Simulation summary

Q: What does HSE06 hybrid DFT give for AsBiLi$_2$O$_6$ (R3)?
A: The computed minimum direct band gap is 3.201 eV.

Q: What does r2SCAN meta-GGA give for B$_2$InP$_3$ (R3)?
A: The computed minimum direct band gap is 0.916 eV.

Task: estimate the PET-OMAD-S+D3(BJ) (machine-learned potential) result for ordered Sc$_{0.5}$Ga$_{0.25}$Al$_{0.25}$N (P3m1).
Answer: E$_f$ -1.42 eV atom⁻¹

Task: estimate the MACE-MPA-0 (machine-learned potential) result for MoN$_2$Ti (P-3m1).
Answer: atomic volume 9.9 Å³/atom

Q: What does DFT (PBEsol) give for CdGe$_2$O$_7$Sn (C2)?
A: The computed E$_{gap}$ is 1.79 eV.

Task: estimate the DFT (PBEsol) result for SiW (Cmmm) (on the lattice of TiSi).
Answer: computed E$_{gap}$ 0.00 eV

Task: estimate the PBE+D3(BJ) result for RbF (P63/mmc).
Answer: computed minimum direct band gap 4.959 eV
Experiment gives RbF (Fm-3m) an optical gap of 9.5 eV (lowest absorption peak).

Q: What does SevenNet-l3i5 (machine-learned potential) give for ordered Mg$_{0.5}$Zn$_{0.5}$GeO$_2$ (P3m1) (remark: without LO-TO splitting)?
A: The highest phonon wavenumber at q = 0 (without LO–TO splitting) is 604 1/cm.

Task: estimate the r2SCAN meta-GGA result for BGaP$_2$ (P-4m2).
Answer: atomic volume 15.6 Å³/atom

Task: estimate the DFT-LDA result for Se$_4$V$_3$ (C2/m).
Answer: computed E$_{gap}$ 0.00 eV

Q: What does rSCAN give for VTa (P-3m1)?
A: The E$_f$ is 0.37 eV atom⁻¹.

Q: What does r2SCAN meta-GGA give for N$_2$TiW (R-3m) (on the lattice of TiNbN2)?
A: The computed E$_{gap}$ is 0.00 eV.

Task: estimate the DFT (PBEsol) result for Al$_2$AsBN$_4$ (Cm).
Answer: lattice parameter a 10.92 Å, lattice constant b 2.843 Å, length of lattice vector c 4.888 Å, density 4.300 g/cm³, ⟨d$_{NN}$⟩ 1.763 Å and angle between the a and c axes of the conventional cell 94.85 °

Q: What does PET-OMAD-S (machine-learned potential) give for Si$_3$VW$_2$ (Cm)?
A: The E$_f$ is -0.31 eV atom⁻¹.

Task: estimate the PET-OMAD-S (machine-learned potential) result for Ga$_4$N$_3$P (P-43m).
Answer: K$_0$ 141 GPa

Task: estimate the DFT (PBEsol) result for In5GaBi6 (P-4m2) (-0.75% biaxial strain in the (100) plane).
Answer: atomic volume 28.3 Å³/atom

Task: estimate the DFT (PBE) result for ordered Cs$_{1.5}$K$_{0.5}$AgSb (Pm) (+3% biaxial strain in the (001) plane).
Answer: E$_{strained}$ − E$_{unstrained}$ 2.422 meV per atom and avg. in-plane stress (+ = tension) 0.309 GPa

Task: estimate the MACE-MPA-0 (machine-learned potential) result for AlW$_2$ (Fmmm).
Answer: frequency of the lowest Γ-point optical mode (negative values denote imaginary frequencies) 59.49 1/cm

Task: estimate the WC result for MoO$_9$W$_2$ (Cmmm) (+2% biaxial strain in the (001) plane) (remark: doubtful: the gap is so narrow that the bands may be crossed or inverted).
Answer: computed minimum direct band gap 0.779 eV

Q: What does DFT (PBEsol) give for CN$_3$Nb$_2$Sc$_2$ (R-3m) (-3% biaxial strain in the (0001) plane)?
A: The lattice parameter a is 3.058 Å, the length of lattice vector c is 31.49 Å, the density is 6.443 g/cm³, the ⟨d$_{NN}$⟩ is 2.178 Å, the minimum first-shell distance around Nb is 2.152 Å and the longest center-to-vertex distance in the Nb coordination polyhedron is 2.172 Å.

Q: What does PBEsol+SOC give for CGeHfSn (P3m1)?
A: The density of states within about 0.2 eV of the Fermi energy is 0.479 states/eV per atom and the ⟨v$_F$⟩ is 3.719 10⁵ m/s.

Q: What does r2SCAN meta-GGA give for ordered In$_{0.2}$Ga$_{0.4}$Al$_{0.4}$P (Cm) (on the lattice of InGa2Al2As5)?
A: The reciprocal of the direction-averaged inverse hole effective mass is 0.254 m0.

Task: estimate the DFT (PBE) result for ordered AlP$_{0.5}$As$_{0.5}$ (P-4m2) (+3% shear strain between [001] and [110]) (remark: without LO-TO splitting).
Answer: highest phonon wavenumber at q = 0 (without LO–TO splitting) 431 1/cm

Task: estimate the PET-MAD-S 1.6 (machine-learned potential) result for LaSi$_4$Zr$_3$ (Pm) (-2.25% biaxial strain in the (001) plane, other dimensions held).
Answer: E$_{strained}$ − E$_{unstrained}$ 16.16 meV per atom and avg. in-plane stress (+ = tension) -6.207 GPa